Mg$_2$NiZn$_3$ (R$\bar{3}$m, No. 166), (10$\bar{1}$1) face
functional: the study of adsorption in HSE06 (starting from r2SCAN's structures)
adsorption energy of H by HSE06: -0.30 eV

ordered Cs$_{0.5}$K$_{0.5}$HfTa$_{16}$Bi$_2$ (P4mm, No. 99), NSP calculation
functional: r2SCAN+rVV10
volume: 20.0 Å³/atom

Cs$_2$LiAlAs$_2$ (Ibam, No. 72), (010) face
functional: HSE06, as a correction to r2SCAN+rVV10
ionisation energy by HSE06: 1.67 eV
electron affinity by HSE06 at the most stable face: -0.42 eV

Sm5Ag2Sb (I4/mcm), (100) surface
functional: r2SCAN+rVV10
surface energy: 1.13 J/m2

GeSi$_2$P$_3$ (P4/m, No. 83)
functional: r²SCAN
calculated band gap: 1.37 eV

SiO2 (I-42d), (310) surface
functional: r²SCAN
remark: may be polar
surface energy: 1.64 J/m2
experiment: SiO2 (amorphous): mean surface energy = 0.259 J/m² (296 K, heat of solution)

Cu2TiTe4 (P-3m1)
functional: r2SCAN+D4
volume: 25.5 Å³/atom

Sr3SiO (Pnma), no spin
functional: HSE
calculated least direct gap: 1.43 eV
density: 3.92 g/cm³
experiment: Sr3SiO (Pnma): band gap = 0.84 eV (powder, diffuse reflectance)

Ag4Mg7Ga4SnSe16 (P1)
functional: HSEsol
calculated band gap: 1.23 eV

PbCl2-type tin(II) chloride, (001) face
functional: r2SCAN+rVV10
ionization energy: 6.63 eV
experiment: SnCl2 (Pnma): ionisation energy = 6.6 eV (film, UPS)

RbZnHTe (P21/m)
functional: r2SCAN+rVV10
density: 3.93 g/cm³
energy above competing phases: 49 meV/atom
cohesive energy: 2.44 eV/atom

ZrNi2Si2 (I4/mmm)
functional: r²SCAN
formation energy: -0.84 eV/atom

HoScSe (P4/nmm, No. 129)
functional: r²SCAN
remark: 4f moments left out
net magnetic moment: 0.00 μB/atom

europium dibromide (Pa$\bar{3}$, No. 205), (111) face
functional: r2SCAN+rVV10
surface energy: 0.33 J/m2

NiPS (P2$_1$3, No. 198)
functional: r²SCAN
density: 4.74 g/cm³
energy above competing phases: 32 meV/atom
cohesive energy: 4.08 eV/atom
states at Fermi level: 0.50 per eV per atom

MoRe$_2$As$_7$ (I4/mmm, No. 139), (112) face
functional: the study of a molecule's splitting in DFT (r2SCAN, on a path from the gas that only a learned potential relaxed)
remark: on (112)
barrier to splitting gaseous H2 in r2SCAN: 0 eV